First-principles data

HSE06 hybrid DFT gives ilmenite AgSbO3 [R-3] a calculated direct band gap of 1.85 eV and a calculated band gap including spin-orbit coupling of 1.79 eV. As measured, it has an optical gap of 2.5 eV (at room temperature, by spectroscopic ellipsometry, on a pressed pellet). As measured, AgSbO3 (Fd-3m) has a band gap of 2.3 eV (powder, spectroscopic ellipsometry).
HSE06+D3 predicts that TlSe-type TlInTe2 has a calculated direct band gap of 0.86 eV, a calculated band gap including spin-orbit coupling of 0.54 eV, a D_calc of 7.77 g/cm3 and a ΔE vs. competing phases of -87 meV per atom. When it is measured, the band gap is 0.86 eV (indirect).
r2SCAN+U predicts that the strontium manganese oxide Sr5Mn5O13 [P4/m] has a calculated direct band gap of 1.13 eV.
HSE06 hybrid DFT gives the strontium calcium sulfide Sr3CaS4 [Cmmm] a calculated direct band gap of 3.43 eV.
HSE06 hybrid DFT predicts that SiSe [Cmc21] has a calculated direct band gap of 1.14 eV and a calculated band gap including spin-orbit coupling of 1.01 eV.
HSE06 hybrid DFT gives Al2SbAs [P-4m2] a calculated direct band gap of 1.33 eV and a calculated band gap including spin-orbit coupling of 1.14 eV.
HSE06 hybrid DFT gives Mg2Si2As3P [C2] a calculated direct band gap of 1.83 eV and a calculated band gap including spin-orbit coupling of 1.80 eV.
r2SCAN+U predicts that γ-Ti3O5 [C2/c] has a calculated direct band gap of 0.10 eV. Measurements on Ti3O5 (C2/m) find a band gap of 0.14 eV.
HSE06 hybrid DFT predicts that Sr3(AsO4)2 [R-3m] has a calculated direct band gap of 6.27 eV.
HSE06 hybrid DFT predicts that Al2GeTe [I-42d] has a calculated direct band gap of 1.63 eV and a calculated band gap including spin-orbit coupling of 1.47 eV.
HSE06 hybrid DFT predicts that the calcium bismuth indium oxide Ca2BiInO6 [R3] has a calculated direct band gap of 2.54 eV and a calculated band gap including spin-orbit coupling of 2.52 eV.
B3LYP predicts that the barium molybdenum nitride Ba3MoN4 [Pbca] has a calculated direct band gap of 3.17 eV, a D_calc of 5.17 g/cm3 and a ΔE vs. competing phases of -73 meV per atom.
r2SCANh predicts that monoclinic Cu2GeS3 has a calculated direct band gap of 1.16 eV, a D_calc of 4.48 g/cm3 and a ΔE vs. competing phases of -8 meV per atom. As measured, Cu2GeS3 (Cc) has a band gap of 1.65 eV (powder, 295 K, quantum-efficiency edge) and a density of 4.413 g/cm³ (monoclinic, calculated from X-ray cell).
HSE06 hybrid DFT gives Cs2In2As2O [C2/m] a calculated direct band gap of 1.76 eV.
HSE06 hybrid DFT predicts that layered perovskite Na2La2Ti3O10 has a calculated direct band gap of 3.82 eV and a calculated band gap including spin-orbit coupling of 3.65 eV. As measured, it has a band gap of 3.5 eV (powder).
HSE06 hybrid DFT gives In5SnSb3Te [P1] a calculated direct band gap of 0.31 eV.